- orthorhombic NiPS (space group Pbcn): r2SCAN+rVV10 mean atomic volume 15.6 Å^3/atom; vs measured: NiPS (P213): volume 14.16 Å³/atom (diffraction)
- monoclinic BaSr(CN2)I2 (space group Cm): r2SCAN+rVV10 mean atomic volume 27.8 Å^3/atom
- orthorhombic NbCoP2 (niobium cobalt phosphide) (space group Pnma): DFT-r2SCAN mean atomic volume 13.5 Å^3/atom
- triclinic C15H13Cl2N3O5Pt (space group P-1): r2SCAN+rVV10 mean atomic volume 10.4 Å^3/atom
- orthorhombic CuPtPSe2 (space group Cmc21): DFT-r2SCAN mean atomic volume 18.5 Å^3/atom
- orthorhombic intermetallic Ta6Nb5W (space group Immm): DFT-r2SCAN mean atomic volume 17.8 Å^3/atom
- orthorhombic intermetallic CrMn2Ir5 (space group Pbam): DFT-r2SCAN mean atomic volume 13.7 Å^3/atom
- monoclinic Rb3Ce2PuSe6 (rubidium cerium plutonium selenide) (space group C2/m): r2SCAN+rVV10 mean atomic volume 32.5 Å^3/atom